Calculated properties

## Cd2MgS2Se (No. 44)
PET-OMat-S (machine-learned potential) results
volume per atom: 26 Å³ per atom

## Ca3Cd8 (No. 229)
DFT (LDA) results
remark: doubtful: it includes the strain energy of another functional's geometry
formation energy from the elements: -0.2 eV per atom

## Li3In2CoO6 (C2/m)
DFT-r2SCAN results
crystal density: 5.616 g/cm3
mean nearest-neighbor separation: 2.019 Å
a-axis length: 5.280 Å
cell length b: 9.342 Å
cell length c: 5.110 Å
angle β between the conventional lattice vectors a and c: 108.0 deg

## Fe2Hg3Sn2 (Pnma)
DFT-PBE results
a-axis length: 7.667 Å
cell length b: 4.840 Å
cell length c: 17.25 Å

## cesium-I
PET-MAD-S 1.6 (machine-learned potential) results
B_0: 2 GPa
measured: bulk modulus 2 GPa (298 K, isothermal)

## Ag3Cd (Pnnm)
WC results
electronic density of states near the Fermi level (within about 0.2 eV): 0.270 states/eV per atom

## Mg2AgSn2 (No. 141)
DFT-PBEsol results
calculated bandgap: 0.0 eV

## InY2AlN4 (P3m1), +1% biaxial strain in the (0001) plane, other dimensions held
HSE06@PBE results
calculated E_g (direct): 1.992 eV

## 1T-SnSSe
DFT-HSE06 results
calculated E_g (direct): 1.892 eV

## wurtzite indium phosphide
GFN1-xTB (tight binding) results
volume per atom: 27 Å³ per atom
measured: InP (F-43m): volume 25.27 Å³/atom (diffraction)

## Ga4Se3S, two-dimensional crystal, strained -0.5% along both in-plane axes
DFT-PBEsol results
VBM depth below vacuum: 6.0 eV

## CoAuRuAl (No. 47), external pressure of 9 GPa
DFT-PBEsol results
electronic density of states near the Fermi level (within about 0.2 eV): 1.069 states/eV per atom
⟨v_F⟩: 2.334 10⁵ m/s
spin polarization near E_F: -52.28 %
maximum site-projected spin moment: 1.612 Bohr magnetons